Simulation summary

Crystal & Symmetry & System & Functional & Remark & Result & measured \\
\hline
MgCdZn$_{2}$Se$_{4}$ & I-42m & - & DFT (PBEsol) & - & directional harmonic mean hole mass ⟨1/m$_{h}$*⟩⁻¹ 0.281 m₀; Hill-averaged shear modulus G$_{H}$ 20.35 GPa; Young's modulus E in the Hill approximation 54.54 GPa; c$_{11}$ 71.50 GPa; c$_{12}$ 48.32 GPa & - \\
B2 PbS & - & - & DFT (PBEsol) & - & atomic volume 22.9 Å³/atom & PbS (Fm-3m): volume = 26.06 Å³/atom (250 K, diffraction) \\
RbCrF$_{3}$ & C2/m & - & ωB97X & - & calculated energy gap 7.95 eV & - \\
MgCdSe$_{2}$ & Amm2 & (100) biaxial strain, ε = -0.5% & DFT-LDA & - & calculated energy gap 1.17 eV & - \\
Mn3Sn2S2 & R-3m & - & SevenNet-l3i5 (machine-learned potential) & - & bulk modulus B$_{0}$ 99 GPa & - \\
Ba$_{2}$Rh$_{2}$Zn & R-3m & - & DFT (PBEsol) & doubtful & cell length c 28.27 Å; average distance from each atom to its closest neighbor 2.707 Å; longest Rh–X distance (X = first-shell neighbor) 2.884 Å & - \\
Ta$_{2}$TiBi & Cmcm & in the unit cell of Hf$_{2}$TiBi & DFT (PBEsol) & - & calculated energy gap 0.00 eV & - \\
NaTi2Cl6 & P-31m & - & DFT (PBEsol) & doubtful: it relaxed to a cell whose proportions differ from the given one's by over 8% & net magnetization 0.33 μ_B/atom & - \\
Li$_{7}$Al & P-1 & in the unit cell of Ag$_{7}$Al & r2SCAN meta-GGA & - & DOS near E$_{F}$ (about ±0.2 eV) 0.349 states/eV per atom & - \\
C$_{14}$N$_{2}$H$_{6}$SeS & P1 & at 3 GPa & r2SCAN+rVV10 & - & calculated energy gap 1.57 eV & - \\
RhAl & P2$_{1}$3 & in the unit cell of PdAl & r2SCAN meta-GGA & - & polycrystalline longitudinal sound velocity 5.886 km/s; transverse acoustic velocity v$_{T}$ in polycrystalline form 3.219 km/s; Debye temperature from elastic constants 439.4 K & - \\
Ba$_{2}$SrSn$_{2}$O$_{7}$ & I4/mmm & at 15 GPa & HSE06 hybrid DFT & - & calculated E$_{g}$ (direct) 5.223 eV; directional harmonic mean hole mass ⟨1/m$_{h}$*⟩⁻¹ 1.885 m₀ & - \\
InLiO$_{2}$ & P6$_{3}$/mmc & - & DFT (PBEsol) & - & heat of formation -1.70 eV/atom & - \\
Mg$_{4}$In$_{4}$Sn & Cm & in the unit cell of Mg$_{4}$In$_{4}$Ga & r2SCAN meta-GGA & - & calculated energy gap 0.00 eV & - \\
Ba$_{2}$CoCuN$_{2}$ & Pmmm & - & PET-OMat-S (machine-learned potential) & - & Hill-averaged shear modulus G$_{H}$ 35.28 GPa; Young's modulus E in the Hill approximation 92.87 GPa; highest Γ-point phonon frequency of the simulation cell 701.8 1/cm; polycrystalline Poisson's ratio ν (Hill average) 0.316; polycrystalline longitudinal sound velocity 4.654 km/s; transverse acoustic velocity v$_{T}$ in polycrystalline form 2.414 km/s & - \\
CsRbSn$_{2}$O$_{3}$ & R-3m & +2.4% shear, axes [1-100] and [0001] & HSE06 hybrid DFT & - & average distance from each atom to its closest neighbor 2.362 Å; minimum distance from O to its nearest neighbors 2.048 Å; longest O–X distance (X = first-shell neighbor) 2.054 Å & - \\